Q: What does DD-RSH-CAM give for MgCd3SSe3 (R3m) (+1% equibiaxial strain in (0001))?
A: The computed minimum direct band gap is 2.336 eV.

Task: estimate the r2SCANh result for sodium cadmium tin chloride (Na2CdSnCl6) (R3).
Answer: computed minimum direct band gap 4.065 eV

Q: What does revTPSS give for InAl3Sb2P2 (P3m1) (+1.5% uniaxial strain along [1-100], other dimensions held)?
A: The computed minimum direct band gap is 0.205 eV.

Task: estimate the LDA result for Nb5Au (P4/mmm).
Answer: mean atomic volume 17.1 Å3/atom

Task: estimate the r2SCAN result for TaNbAsN (Pc).
Answer: computed energy band gap 0.00 eV

Q: What does BEEF-vdW give for scandium zirconium nitride (ScZr2N3) (Immm) (remark: doubtful: it includes the strain energy of another functional's geometry)?
A: The E_f is -1.79 eV per atom.

Task: estimate the PET-MAD-S 1.6+D3(BJ) (machine-learned potential) result for lithium rhodium sulfide (LiRhS2) (P-3m1).
Answer: mean atomic volume 15.3 Å3/atom

Task: estimate the SCAN result for aluminum arsenide (AlAs).
Answer: mean atomic volume 22.8 Å3/atom
When it is measured, the volume is 22.67 Å³/atom (diffraction).

Q: What does PBEsol give for Pb2Se3S (Fmm2)?
A: The E_f is -0.32 eV per atom.

Task: estimate the PBEsol result for gallium antimonide (GaSb) (+1% equibiaxial strain in (001)).
Answer: mean atomic volume 28.8 Å3/atom

Q: What does HSE06 give for Sc5RuAl4 intermetallic (P4/mmm)?
A: The computed energy band gap is 0.00 eV.

Q: What does r2SCAN+rVV10 give for Ca2Mg3Pd2 intermetallic (C2/m) (-1% equibiaxial strain in (001))?
A: The density of states within about 0.2 eV of the Fermi energy is 0.470 states/eV per atom, the E(ε) − E(0) is 0.937 meV per atom and the direction-averaged in-plane stress σ_ip (positive for tension) is -0.723 GPa.

Task: estimate the r2SCAN result for Nb2RuAl3 intermetallic (R-3m).
Answer: calculated density 6.567 g/cm^3, mean nearest-neighbour (NN) spacing 2.620 Å, unit cell dimension a 5.173 Å, cell length c 12.04 Å and avg. NN distance at the Nb site (16 neighbors) 3.017 Å

Q: What does MACE-MPA-0 (machine-learned potential) give for tin nitride (Sn4N) (Cmmm)?
A: The E_f is 0.35 eV per atom.

Q: What does mBJ give for beryllium zinc sulfide (BeZn3S4) (P-43m)?
A: The direction-averaged hole mass m_h (harmonic mean) is 0.598 m0.

Q: What does LAK give for RbLi2SeCl (I4mm)?
A: The mean atomic volume is 23.9 Å3/atom.